Calculations on trigonal RbYMgBr₆ (P-31c) with r²SCAN + SOC yield a band gap E_g including spin-orbit coupling (r2SCAN) of 4.71 eV. Calculations on Ca3Si4P6 (P21/m) with r²SCAN + SOC yield a band gap E_g including spin-orbit coupling (r2SCAN) of 0.57 eV. With r²SCAN + SOC, we obtain for monoclinic C₅H₆CdCl₃N₃O₂ (C2/c) a band gap E_g including spin-orbit coupling (r2SCAN) of 2.56 eV. Calculations on CsNaMg2P2 (P4mm) with r²SCAN + SOC yield a band gap E_g including spin-orbit coupling (r2SCAN) of 1.57 eV. With r²SCAN + SOC, we obtain for orthorhombic K₂CdGe₂O₆ (C222₁) a band gap E_g including spin-orbit coupling (r2SCAN) of 3.13 eV. Measurements on Li4P2S6 (trigonal P321) find a band gap of 3.74 eV (powder, diffuse reflectance spectroscopy). Calculations on Li4P2S6 (P-3m1) with r²SCAN + SOC yield a band gap E_g including spin-orbit coupling (r2SCAN) of 3.06 eV. Calculations on cubic PtSbP (P2₁3) with r²SCAN + SOC yield a band gap E_g including spin-orbit coupling (r2SCAN) of 0.44 eV. Experiment gives Y2S3 (monoclinic, P21/m) a band gap of 2.58 eV. With r²SCAN + SOC, we obtain for rhombohedral Y₂S₃ (R-3c) a band gap E_g including spin-orbit coupling (r2SCAN) of 2.83 eV. With r²SCAN + SOC, we obtain for orthorhombic Na₂CdBr₄ (Cmmm) a band gap E_g including spin-orbit coupling (r2SCAN) of 3.69 eV. With r²SCAN + SOC, we obtain for C8H14N4O4 (P-1) a band gap E_g including spin-orbit coupling (r2SCAN) of 3.20 eV. Calculations on Ba2Ca2P2O (I4/mmm) with r²SCAN + SOC yield a band gap E_g including spin-orbit coupling (r2SCAN) of 0.75 eV. Calculations on monoclinic C₁₂H₁₀Br₂Se₂ (P2₁) with r²SCAN + SOC yield a band gap E_g including spin-orbit coupling (r2SCAN) of 1.66 eV. With r²SCAN + SOC, we obtain for tetragonal BiAlSeCl₄ (I-4) a band gap E_g including spin-orbit coupling (r2SCAN) of 1.74 eV. Calculations on monoclinic Pb₃Se₂I₂ (C2/m) with r²SCAN + SOC yield a band gap E_g including spin-orbit coupling (r2SCAN) of 0.89 eV. Calculations on C11H11NO6 (P-1) with r²SCAN + SOC yield a band gap E_g including spin-orbit coupling (r2SCAN) of 3.00 eV. With r²SCAN + SOC, we obtain for C11H13NO2 (C2) a band gap E_g including spin-orbit coupling (r2SCAN) of 3.24 eV. With r²SCAN + SOC, we obtain for tetragonal AgV₂F₁₁ (I4/mcm) a band gap E_g including spin-orbit coupling (r2SCAN) of 1.46 eV. Calculations on monoclinic LiZnBr₃ (P2₁/m) with r²SCAN + SOC yield a band gap E_g including spin-orbit coupling (r2SCAN) of 3.95 eV. Calculations on Na7NbP4 (Pmn21) with r²SCAN + SOC yield a band gap E_g including spin-orbit coupling (r2SCAN) of 1.54 eV. With r²SCAN + SOC, we obtain for triclinic C₈H₁₂N₈O₅ (P-1) a band gap E_g including spin-orbit coupling (r2SCAN) of 3.33 eV. With r²SCAN + SOC, we obtain for monoclinic Ag₃ZrCl₇ (Cm) a band gap E_g including spin-orbit coupling (r2SCAN) of 2.46 eV. Calculations on Ba6N3H2I (P-3m1) with r²SCAN + SOC yield a band gap E_g including spin-orbit coupling (r2SCAN) of 1.31 eV. With r²SCAN + SOC, we obtain for monoclinic (ClO₂)SbF₆ (P2/c) a band gap E_g including spin-orbit coupling (r2SCAN) of 2.70 eV. Calculations on triclinic C₁₈H₁₆Cl₂N₂O₂ (P-1) with r²SCAN + SOC yield a band gap E_g including spin-orbit coupling (r2SCAN) of 4.06 eV.